A neutral N vacancy (site 4 of 7) in InGa2Al4N7 (space group R3m) (42-atom cell) was studied in hybrid DFT (HSE06), where its calculated maximum gap around the Fermi energy equals 1.263 eV, its calculated electronic gap between occupied and empty levels equals 0.398 eV, its total spin moment ms of the cell equals 1 μB and its largest atomic spin magnetic moment equals 0.070 μB.
Within PBEsol0, Sn substituting for Si (site 2 of 5) in GeSi13 (space group R3) (1 in 39) is found to have a calculated maximum gap around the Fermi energy of 1.642 eV and a calculated electronic gap between occupied and empty levels of 1.642 eV.
The P_Po defect in LiNaPo (space group P4/nmm) (1 out of 8) was studied in DFT (PBEsol), where its calculated maximum gap around the Fermi energy equals 1.283 eV and its calculated electronic gap between occupied and empty levels equals 0.000 eV.
Within hybrid DFT (HSE06), the S_O defect (site 1 of 4) in GeO4Sr2 (space group P21/c) (1 out of 16) is found to have a calculated maximum gap around the Fermi energy of 4.936 eV and a calculated electronic gap between occupied and empty levels of 4.936 eV.
Within DFT (PBEsol), the neutral V_Ga defect (site 1 of 6) in As2Ga6InP5 (space group R3m) (42-atom supercell) is found to have a calculated maximum gap around the Fermi energy of 0.482 eV and a calculated electronic gap between occupied and empty levels of 0.000 eV.
Within hybrid DFT (HSE06), the Al_Si defect (next to 4 C) in C5GeSi5Sn (space group P2) (1 out of 10) is found to have a calculated maximum gap around the Fermi energy of 0.449 eV and a calculated electronic gap between occupied and empty levels of 0.000 eV.
Within DD-r2SCANH, a neutral Te interstitial in CsRbTeSe (space group P3m1) (36-atom cell) is found to have a calculated maximum gap around the Fermi energy of 2.172 eV and a calculated electronic gap between occupied and empty levels of 2.172 eV.
The Br_I defect (next to 3 Mg) in I6Mg2V (space group P-1) (1 out of 24) was studied in HSE06+D3(BJ), where its calculated maximum gap around the Fermi energy equals 3.689 eV, its calculated electronic gap between occupied and empty levels equals 3.689 eV, its total spin moment ms of the cell equals 12 μB and its largest atomic spin magnetic moment equals 2.794 μB.
Within DFT (r2SCAN), Cl6Cs2Th (space group Fm-3m) is found to have a calculated maximum gap around the Fermi energy of 5.335 eV and a calculated electronic gap between occupied and empty levels of 5.335 eV.
Within HISS, the P_Se defect in CdSe4Y2 (space group I41/amd) (1 out of 16) (remark: doubtful) is found to have a calculated maximum gap around the Fermi energy of 0.723 eV, a calculated electronic gap between occupied and empty levels of 0.723 eV and a total spin moment ms of the cell of 1 μB.
Al4AsPSb2 (space group P3m1) was studied in hybrid DFT (HSE06), where its calculated maximum gap around the Fermi energy equals 1.066 eV and its calculated electronic gap between occupied and empty levels equals 1.066 eV.
The neutral V_Cd defect (next to 2 Se and 2 Te) in Cd3Se4TeZn2 (space group Imm2) (30-atom supercell) was studied in hybrid DFT (HSE06), where its calculated maximum gap around the Fermi energy equals 1.472 eV and its calculated electronic gap between occupied and empty levels equals 1.472 eV.
Cd substituting for Hg in wurtzite-stannite Cu2HgGeS4 (space group Pmn21) (1 in 4) was studied in hybrid DFT (HSE06), where its calculated maximum gap around the Fermi energy equals 1.336 eV and its calculated electronic gap between occupied and empty levels equals 1.336 eV. When undoped Cu2HgGeS4 (high-temperature orthorhombic, Pmn21) is measured, the band gap is 1.6 eV.
thortveitite (O7Sc2Si2) was studied in hybrid DFT (HSE06), where its calculated maximum gap around the Fermi energy equals 6.365 eV and its calculated electronic gap between occupied and empty levels equals 6.365 eV.
AlAs4GaIn2 (space group P-4m2) was studied in v2-sregTM, where its calculated maximum gap around the Fermi energy equals 0.653 eV and its calculated electronic gap between occupied and empty levels equals 0.653 eV.
Within ωB97X, the W_Mg defect in Cu2MgS4Si (space group Pmn21) (1 out of 4) is found to have a calculated maximum gap around the Fermi energy of 5.653 eV, a calculated electronic gap between occupied and empty levels of 5.653 eV, a total spin moment ms of the cell of 2 μB and a largest atomic spin magnetic moment of 1.288 μB. In the lab, undoped Cu2MgS4Si (Pmn21) shows a band gap of 3.2 eV (powder, UV/Vis/NIR diffuse reflectance).
Al3B2InP6 (space group P1) was studied in WC, where its calculated maximum gap around the Fermi energy equals 0.513 eV and its calculated electronic gap between occupied and empty levels equals 0.513 eV.
Within B3LYP, the Hf_In defect (site 2 of 5) in Al2As6In5P (space group Imm2) (1 out of 10) (remark: doubtful: a missing or small moment may come from starting with too little spin, or none) is found to have a calculated maximum gap around the Fermi energy of 0.896 eV, a total spin moment ms of the cell of 0.000 μB and a largest atomic spin magnetic moment of 0.000 μB.
Within DFT (LDA), MgS2Zn (space group P-4m2) is found to have a calculated maximum gap around the Fermi energy of 2.394 eV and a calculated electronic gap between occupied and empty levels of 2.394 eV.
Within DFT (PBEsol), the Co_Li defect in lithium niobite (LiNbO2) (1 out of 8) is found to have a calculated maximum gap around the Fermi energy of 0.744 eV and a calculated electronic gap between occupied and empty levels of 0.744 eV.
The Mg_Ti defect in LiNbO3-type O3TiZn (space group R3c) (25% Mg doping) was studied in hybrid DFT (HSE06), where its calculated maximum gap around the Fermi energy equals 3.317 eV, its calculated electronic gap between occupied and empty levels equals 0.839 eV, its total spin moment ms of the cell equals 2 μB and its largest atomic spin magnetic moment equals 0.486 μB. Measurements on undoped O3TiZn (R-3) find a band gap of 3.06 eV.
SrBi2O4 (space group C2/m) was studied in HISS+SOC, where its calculated maximum gap around the Fermi energy equals 4.063 eV and its calculated electronic gap between occupied and empty levels equals 4.063 eV.
The neutral V_Zn defect (site 1 of 7) in HgS7TeZn7 (space group Pm) (32-atom supercell) was studied in DFT (LDA), where its calculated maximum gap around the Fermi energy equals 0.872 eV and its calculated electronic gap between occupied and empty levels equals 0.000 eV.
The neutral Te_i defect in Cd6Se5Te (space group Pmm2) (24-atom supercell) was studied in r2SCAN+SOC, where its calculated maximum gap around the Fermi energy equals 0.412 eV and its calculated electronic gap between occupied and empty levels equals 0.412 eV.